Simulation summary

Q: What does vdW-DF-cx give for Fe6C3N2 in R-3m?
A: The electronic DOS in a window of about ±0.4 eV centered on the Fermi energy is 0.862 states/eV per atom.

Q: What does v2-sregTM give for MnPd4CuGa2 in P4/mmm (at a pressure of 1.5 GPa)?
A: The electronic DOS in a window of about ±0.4 eV centered on the Fermi energy is 0.390 states/eV per atom and the largest on-site spin moment is 3.797 μ_B.

Q: What does HSE06 hybrid DFT give for AgCuAl2S4 in I-42m (+1.5% biaxial strain in the (001) plane, other dimensions held)?
A: The calculated direct band gap is 2.483 eV, the harmonic mean of the directional hole effective masses is 0.661 m_e, the E_strained − E_unstrained is 4.147 meV atom⁻¹ and the average in-plane stress (tensile positive) is 2.425 GPa.

Task: estimate the r2SCAN meta-GGA result for Sc8AsP3S4 in R-3m.
Answer: formation energy from the elements -1.97 eV per atom

Task: estimate the rVV10 result for C4H4N8 in P21/c.
Answer: CBM effective mass 1.67 m_e

Q: What does RS-DDH give for C14H14N4O6 in P-1 (at a pressure of 1.5 GPa)?
A: The calculated band gap is 4.81 eV.

Task: estimate the DFT (PBEsol) result for CuPd4Se in C2/m.
Answer: elastic-constant Debye temperature T_D 253.3 K

Q: What does PET-OMAD-S (machine-learned potential) give for InB6N4As3 in Imm2 (-1.6% isotropic strain within the (010) plane)?
A: The atomic volume is 9.9 A^3/atom.

Task: estimate the r2SCAN+D3(BJ) result for C18H4Cl4As4S4 in P-1 (at a pressure of 1 GPa).
Answer: minimum optical phonon frequency ω_min at the Γ point (imaginary modes negative) 38.25 cm⁻¹

Task: estimate the PET-OMat-S (machine-learned potential) result for scheelite LuVO4.
Answer: atomic volume 11.6 A^3/atom
As measured, LuVO4 (I41/amd) has a volume of 12.80 Å³/atom (298 K, diffraction).

Task: estimate the HSE06 hybrid DFT result for SrMnSn in P4/nmm (at a pressure of 0.5 GPa).
Answer: calculated band gap 0.23 eV

Q: What does rVV10 give for C10H7F2N3O in P-1 (at a pressure of 0.5 GPa)?
A: The calculated direct band gap is 3.031 eV.

Task: estimate the PET-MAD-S 1.6 (machine-learned potential) result for Ti5Ga3 in Cmmm.
Answer: Voigt–Reuss–Hill shear modulus 31.38 GPa, polycrystalline Young's modulus (Hill) 85.64 GPa, Poisson's ratio (Hill) 0.365, isotropic aggregate V_P 5.030 km s⁻¹, polycrystalline shear wave velocity 2.321 km s⁻¹ and elastic-constant Debye temperature T_D 309.1 K

Q: What does DFT (PBEsol) give for Pt10NiPd in Cm?
A: The net magnetic moment μ is 0.20 μB/atom.

Task: estimate the LAK result for V2B in I4/mcm (at 5 GPa).
Answer: calculated band gap 0.00 eV

Task: estimate the AM05 result for Rb2MnFeC6N6 in Fm-3m (uniaxial strain ε = -0.5% along [111]).
Answer: net magnetic moment μ 0.06 μB/atom